Simulation summary

Mo4S3Se4Te (P3m1, no. 156)
functional: rev-vdW-DF2
E_f: -0.74 eV/atom

sulvanite-type Cu3TaTe4
functional: GGA-PBE
E_f: -0.28 eV/atom

Ga2SiO5 (Pnnm, no. 58)
functional: GGA-PBE
E_f: -2.18 eV/atom

Cu2InAlO4 (P-3m1, no. 164)
functional: GGA-PBEsol
E_f: -1.55 eV/atom

TiNbCo4Al2 (P4/mmm, no. 123)
functional: PET-OMat-S (machine-learned potential)
E_f: -0.53 eV/atom

Nb4RuAlC2 (P-3m1, no. 164)
functional: GGA-PBEsol
remark: doubtful: it includes the strain energy of another functional's geometry
E_f: -0.50 eV/atom

Pt6GaSb (P4/mmm, no. 123)
functional: r2SCAN+rVV10
remark: doubtful: it includes the strain energy of another functional's geometry
E_f: -0.34 eV/atom

K2LuCuI6 (Fm-3m)
functional: GGA-PBE
E_f: -1.19 eV/atom

Fe2CoPt (Pmmm, no. 47)
functional: MACE-MPA-0 (machine-learned potential)
E_f: -0.10 eV/atom

Si4C3Ge (Cm, no. 8)
functional: r²SCAN
remark: doubtful: it includes the strain energy of another functional's geometry
E_f: 0.62 eV/atom

BaLaBiH8 (C2, no. 5)
functional: GGA-PBEsol
E_f: -0.15 eV/atom

Co2NiPtCu4 (P4mm, no. 99)
functional: GGA-PBE
E_f: 0.04 eV/atom

Cs2TlNiF6 (Fm-3m, no. 225)
functional: GGA-PBE
E_f: -2.20 eV/atom

CaLiBi (P4/nmm, no. 129)
functional: PET-OMat-S (machine-learned potential)
E_f: -0.78 eV/atom

Ba3ZrPbSnO9 (Amm2, no. 38)
functional: SevenNet-l3i5 (machine-learned potential)
E_f: -2.37 eV/atom

CSi3O8 (C2/m, no. 12)
functional: DFT-LDA
remark: doubtful: it includes the strain energy of another functional's geometry
E_f: -2.24 eV/atom

Mg10ZnAs (Amm2)
functional: GGA-PBE
remark: doubtful: it includes the strain energy of another functional's geometry
E_f: -0.03 eV/atom

HgSnSe2 (R-3m, no. 166)
functional: PET-OMat-S (machine-learned potential)
E_f: -0.25 eV/atom

BaSrW2O8 (I-4, no. 82)
functional: GGA-PBEsol
E_f: -2.68 eV/atom

HfZrTiN3 (P3m1)
functional: DFT-LDA
remark: doubtful: it includes the strain energy of another functional's geometry
E_f: -2.13 eV/atom

RuNi (P3m1, no. 156)
functional: r2SCAN+rVV10
remark: doubtful: it includes the strain energy of another functional's geometry
E_f: 0.17 eV/atom

rutile TiO2
functional: GGA-PBE
E_f: -3.02 eV/atom
lab value: formation enthalpy = -943.9 kJ/mol (298 K, CODATA review of thermochemical data)

Ga4GeTe7 (P-3m1)
functional: r2SCAN+rVV10
E_f: -0.19 eV/atom

Al2CO (F-43m)
functional: PBE+D4
remark: doubtful: it includes the strain energy of another functional's geometry
E_f: -1.16 eV/atom